First-principles data

Q: What does DFT (r2SCAN) give for intermetallic TaIrCoAl (space group R3m, rhombohedral) (under biaxial strain of -1% in the (110) plane)?
A: The cell volume per atom is 14 Å^3/atom.

Q: What does HISS give for titanium molybdenum tantalum silicide (TiMo₂TaSi₄) (space group Pmm2, orthorhombic) ([010] axis strained uniaxially by +1.5%)?
A: The cell volume per atom is 15 Å^3/atom.

Q: What does PET-OMAD-S (machine-learned potential) give for ordered VSi₀.₂₅Ge₀.₇₅ (space group R3, rhombohedral)?
A: The cell volume per atom is 14 Å^3/atom.

Q: What does PET-OMat-S (machine-learned potential) give for Ga3AsBi2 (space group Cmc21)?
A: The cell volume per atom is 30 Å^3/atom.

Q: What does PET-OMat-S (machine-learned potential) give for vanadium platinum germanide (VPtGe) (space group P2₁/m, monoclinic)?
A: The cell volume per atom is 15 Å^3/atom.

Task: estimate the rSCAN result for intermetallic LuNbAl₄ (space group F4̄3m, cubic).
Answer: cell volume per atom 17 Å^3/atom

Task: estimate the SG4 result for intermetallic BaMgAu (space group P6̄m2, hexagonal).
Answer: cell volume per atom 30 Å^3/atom

Q: What does DFT (LDA) give for Sn₄PbS₂Se₃ (space group Imm2, orthorhombic) (2 GPa)?
A: The cell volume per atom is 24 Å^3/atom.

Q: What does PET-OMat-S (machine-learned potential) give for hexagonal Mn3Ge (space group P63/mmc)?
A: The cell volume per atom is 12 Å^3/atom.

Q: What does MACE-MPA-0 (machine-learned potential) give for MgYTeSe (space group Cm, monoclinic)?
A: The cell volume per atom is 25 Å^3/atom.

Task: estimate the DFT (r2SCAN) result for Mg2HgZn5Se8 (space group P3m1) (+3% uniaxial strain along [11-20]).
Answer: cell volume per atom 25 Å^3/atom

Task: estimate the PET-OMat-S (machine-learned potential) result for sodium manganese selenide (NaMnSe₂) (space group I4̄m2, tetragonal).
Answer: cell volume per atom 24 Å^3/atom

Task: estimate the rVV10 result for α-KrF₂ (2 GPa).
Answer: cell volume per atom 17 Å^3/atom

Q: What does rSCAN give for In₂AlNP₂ (space group P3m1, trigonal)?
A: The cell volume per atom is 20 Å^3/atom.

Task: estimate the DFT (PBEsol) result for ordered Mg₀.₂₅Cd₀.₂₅Zn₀.₅O (space group P4̄2m, tetragonal).
Answer: cell volume per atom 13 Å^3/atom

Q: What does PBE0 give for CdHgZn2Se4 (space group P-42m)?
A: The cell volume per atom is 26 Å^3/atom.

Task: estimate the DFT (r2SCAN) result for D019 WIr₃.
Answer: cell volume per atom 14 Å^3/atom
As measured, it has a volume of 14.35 Å³/atom (diffraction).

Q: What does DFT (PBEsol) give for sphalerite-type CdSe (under biaxial strain of -3% in the (111) plane)?
A: The cell volume per atom is 27 Å^3/atom.
When unstrained CdSe (P63mc) is measured, the volume is 28.05 Å³/atom (diffraction).

Q: What does DFT (LDA) give for MnP-type NiSi (space group Pnma)?
A: The cell volume per atom is 12 Å^3/atom.
Experimentally, it has a volume of 12.10 Å³/atom (diffraction).

Q: What does DFT (r2SCAN) give for rutile-type RuO₂ ([100] axis strained uniaxially by +1.5%)?
A: The cell volume per atom is 10 Å^3/atom.
In the lab, unstrained RuO2 (P42/mnm) shows a volume of 10.45 Å³/atom (diffraction).

Q: What does r²SCAN+SOC give for intermetallic ZrCuPdAl (space group F4̄3m, cubic)?
A: The cell volume per atom is 16 Å^3/atom.

Q: What does DFT (PBEsol) give for ordered HgSe₀.₅Te₀.₅ (space group R3m, rhombohedral) (under biaxial strain of +1.5% in the (112̄0) plane)?
A: The cell volume per atom is 32 Å^3/atom.

Task: estimate the rigid-ion Morse (force field) result for hexagonal Gd₂O₃ (space group P3̄m1, trigonal) (under biaxial strain of -2.4% in the (101̄0) plane).
Answer: cell volume per atom 15 Å^3/atom
Experimentally, unstrained Gd2O3 (Ia-3) has a volume of 15.70 Å³/atom (diffraction).

Task: estimate the BLYP result for BaYB₂O₆ (space group R3̄, rhombohedral).
Answer: cell volume per atom 15 Å^3/atom